| crystal | symmetry | case | experimental value | method | remark | result |
|---|---|---|---|---|---|---|
| Y4CrOS6(010) | #31 | 2 S termination above Y and YO, from the bulk band edges | - | DFT-HSE06 | - | electron affinity χ 3.38 eV |
| bismuth disulfide | #12 | bromine-on-sulfur substitution, 4i site at (0.16, 0, 0.84), under the growth conditions most favorable for the defect | - | r2SCAN+rVV10 with HSE06 band edges | - | E_form (EF at midgap) 0.83 eV |
| α-quartz SiO2 | P3221 | C on Si's site next to Mg on Si's site | - | DFT-HSE06 | C_Si–Mg_Si can rearrange into a lower defect; the host may rearrange around Mg_Si(0) | binding energy of the complex for C_Si[0] + Mg_Si[0] -> (C_Si-Mg_Si)[0] (energy released on pairing) 1.53 eV |
| boron monoarsenide | #216 | gallium diffusing interstitially, zinc-blende, singly positive | - | DFT-HSE06 | r2SCAN's barrier changed by -0.38 eV from the smaller supercell to the larger, so it may not be converged in the cell's size; In r2SCAN a form with the displaced host atom further from the guest, or the host further rearranged, lies up to 0.8 eV below the lowest compact form; The lowest form's or the saddle's largest moves, in the smaller cell and then in HSE06, add up to over 0.8 Å, so HSE06's value is less sure | three-dimensional migration energy 1.04 eV |
| BaYCo2O5 | #51 | - | volume = 12.52 Å³/atom (diffraction) | DFT-r2SCAN | - | V/N 12.5 Å³ per atom |
| Sr3Ta4O12(310) | #204 | half a layer of O termination above SrTa2O2 and, on the other side, half a layer of O termination above 2 O and Sr2Ta2O2 | - | DFT-r2SCAN | - | surface energy averaged over both terminations 1.34 J/m^2; average of the principal surface stresses (mean of both faces, tension positive) 1.9 N/m |
| zinc telluride | - | aluminum diffusing interstitially, zinc-blende, triply positive | - | RPA+ on HSE06's orbitals | In r2SCAN a form with the displaced host atom further from the guest, or the host further rearranged, lies up to 0.5 eV below the lowest compact form; this method missed its lab check | three-dimensional diffusion barrier 1.03 eV |
| La2Ir | #164 | - | - | r2SCAN+rVV10 | - | calculated band gap of the monolayer 0.00 eV |